Calculated properties

- ZnSiN2 (R3m): DFT-PBE (remark: doubtful) low-frequency dielectric constant 11
- monoclinic ZrO₂: DFT-PBE formation energy -3.5 eV per atom [observed: formation enthalpy = -1097.5 kJ/mol (α, 298 K)]
- Zr₅C₂N₃ (No. 166): DFT-PBE electronic density of states near the Fermi level (within about 0.4 eV) 0.264 states/eV per atom
- Ga2Al2SbAs3 (Fmm2): DFT-PBEsol average distance between As and its 4 nearest neighbours 2.471 Å
- Li₂PdAl (No. 216), Hg at the Al position, 1 in 8: SCAN (remark: doubtful: it includes the strain energy of another functional's geometry) ΔE_sub 0.4 eV
- B₆P (No. 166), (10-11) face, 9.5 Å film: DFT (LDA) work function 5.9 eV
- Sr₂S₃ (No. 109): DFT-r2SCAN formation energy -1.9 eV per atom
- ZnSnO3 (C2/m), (100) surface, 6.3 Å film: DFT-PBE IP 6.2 eV
- Si-I: PET-OMat-S (machine-learned potential) V/N 20 Å³/atom [observed: volume = 20.02 Å³/atom (298 K, diffraction)]
- NbCrAlC (No. 187), (11-20) face, 7.4 Å film: DFT-r2SCAN electronic density of states near the Fermi level (within about 0.2 eV) 0.534 states/eV per atom, spin polarization near E_F 20.10 %, highest spin magnetic moment among all atomic sites 2.726 μ_B
- RuCuAl₄ (No. 97): WC theoretical bandgap energy 0.0 eV
- HfTiN (No. 31), (100) face, 7.9 Å film: DFT-PBE average nearest-neighbour interatomic distance 2.064 Å, film thickness (nucleus to nucleus) 6.223 Å, minimum interatomic distance 1.938 Å
- TaW₃Se₄Te₄ (No. 156), Br at the Te position (site 2 of 4), 1 in 12: r2SCAN+rVV10 electronic density of states near the Fermi level (within about 0.4 eV) 0.360 states/eV per atom
- HfZrN2S (Cm): DFT-r2SCAN ρ 7.749 g cm⁻³, average nearest-neighbour interatomic distance 2.217 Å, unit-cell edge length a 14.23 Å, length of lattice vector b 3.444 Å, lattice parameter c 8.726 Å, angle between the a and c axes of the conventional cell 97.60 degrees
- SrPbHfTiO6 (I-4): SCAN (remark: doubtful: it includes the strain energy of another functional's geometry) excess enthalpy over a mechanical mixture of I4/m Sr₂HfTiO₆ and I4/m Pb₂HfTiO₆ -0.910 meV/atom
- CoAg₂Sn₂ (No. 187), (11-20) face, 6.6 Å film: DFT-PBEsol electronic density of states near the Fermi level (within about 0.2 eV) 0.683 states/eV per atom